Computed values

formula; space group; system; theory; remark; result; experiment
RbKCa2F6; Fm-3m, No. 225; -; SevenNet-l3i5 (machine-learned potential); -; "Voigt–Reuss–Hill shear modulus 26.46 GPa; Hill Young's modulus E_H 66.60 GPa; stiffness matrix element C11 100.6 GPa; stiffness matrix element C12 18.67 GPa; stiffness matrix element C44 19.61 GPa; VRH Poisson's ratio 0.259"; -
HfN; P63mc, No. 186; -; TPSS; -; "density of states within about 0.2 eV of the Fermi energy 0.694 states/eV per atom; mean Fermi speed 4.120 10⁵ m/s"; -
ordered AlAs0.5Sb0.5; R3m, No. 160; -; PBE; -; electron band mass 0.09 m_e; -
GeSSe; -; nanosheet, under an in-plane biaxial strain of -2%; MACE-MPA-0 (machine-learned potential); without LO-TO splitting; top zone-centre optical mode 318 1/cm; -
Ba2SrZr3O9; Pmm2; -; SevenNet-l3i5 (machine-learned potential); -; bulk modulus B 143 GPa; -
CdSnF6; R-3, No. 148; -; PBE; -; V/N 16.7 Å³ per atom; volume 15.06 Å³/atom (diffraction)
NiMoP2; P63/mmc, No. 194; under uniaxial strain of +2.4% in the [0001] direction; PBEsol; -; V/N 13.3 Å³ per atom; -
SnMoS4; P-6m2, No. 187; biaxial ε_∥ = -1%, (0001) plane; PBE+D3(BJ); -; minimum optical phonon frequency ω_min at the Γ point (imaginary modes negative) 34.80 1/cm; -
Ti5MoIr6; Pm, No. 6; -; PET-OMAD-S (machine-learned potential); -; V/N 14.6 Å³ per atom; -
wurtzite InAs; P63mc; -1% biaxial strain in the (0001) plane; PBE; without LO-TO splitting; top zone-centre optical mode 205 1/cm; InAs (P63mc): highest zone-centre phonon 217.2 cm⁻¹ (nanostructure, 78 K, Raman scattering)
Pb3S2Se; P3m1; at 4 GPa; PBE; -; V/N 31.5 Å³ per atom; -
HfNbZr2S8; C222, No. 21; -; PET-MAD-S 1.6 (machine-learned potential); -; heat of formation -1.54 eV/atom; -